First-principles data

According to DFT-HSE06, Mg3Pt2In2 (R-3m) has an E_f of -0.68 eV atom⁻¹. According to DFT-PBEsol, BaMoPO₆ (P3̄1c) (lattice parameters set to BaMoAsO₆ values) has a net magnetic moment μ of 0.11 Bohr magnetons per atom. According to DFT-HSE06, Fe3Pt (P2/m) has a density of states within about 0.2 eV of the Fermi energy of 0.321 states/eV per atom, a degree of spin polarisation around E_F of -31.98 % and a maximum site-projected spin moment of 3.126 μB. In experiments on Fe3Pt (Pm-3m), the ordered moment is 2.7 μB (for Fe). According to WC, Ni₅Sn (Cmmm) has a density of states within about 0.2 eV of the Fermi energy of 1.432 states/eV per atom. At the DFT-HSE06 level, La₂Ni₄Sb₂CN (C2/m) (uniaxial [010] strain of +0.75%) shows an average volume per atom of 16.5 Å³/atom. At the DFT-HSE06 level, ordered Mg₀.₂₅Zn₀.₅Hg₀.₂₅Se (Fmm2) shows an energy relative to the ordered I4̄ structure of 5.524 meV per atom. According to DFT-r2SCAN, BaTiS₃ (P3m1) has an average volume per atom of 23.7 Å³/atom. In experiments on BaTiS3 (P63/mmc), the volume is 22.92 Å³/atom (diffraction). At the DFT-HSE06 level, delafossite CuGaO2 (R-3m) shows an electron effective mass of 0.46 m₀. According to EAM (force field), PdCu (Pmmn) has a bulk modulus of 154 GPa. According to DFT-PBEsol, CoPtGeSi3 (R3m) has a density of states within about 0.2 eV of the Fermi energy of 0.212 states/eV per atom, a Hill-averaged shear modulus G_H of 44.89 GPa, a Young's modulus (Voigt–Reuss–Hill average) of 123.3 GPa, a C11 of 230.6 GPa, a C12 of 113.1 GPa and a C13 of 142.1 GPa. At the rev-vdW-DF2 level, Li2MoTe4 (I-42m) (at 4 GPa) shows an average volume per atom of 26.6 Å³/atom. According to PBEsol+D3(BJ), BaGa₂In₂O₇ (R32) has a calculated bandgap energy of 1.63 eV. At the DFT-r2SCAN level, InAl₄P₄N (Imm2) shows a S-wave velocity of the polycrystalline material of 4.104 km s⁻¹ and an elastic Debye temperature θ_D of 508.7 K. According to DFT-r2SCAN, CuIn₄AlO₈ (F4̄3m) has an E_f of -1.80 eV atom⁻¹. According to rev-vdW-DF2, ordered GaSe₀.₇₅S₀.₂₅ (Cm) has an average volume per atom of 24.1 Å³/atom. At the DFT-HSE06 level, CuFeBr₂I₂ (P1) (-1% equibiaxial strain in (010)) shows a hole effective mass m_h* harmonically averaged over directions of 2.057 m₀, a maximum site-projected spin moment of 3.928 μB, an energy difference ΔE with respect to the unstrained lattice of 0.349 meV per atom and an average in-plane normal stress (+ tensile, − compressive) of -0.154 GPa.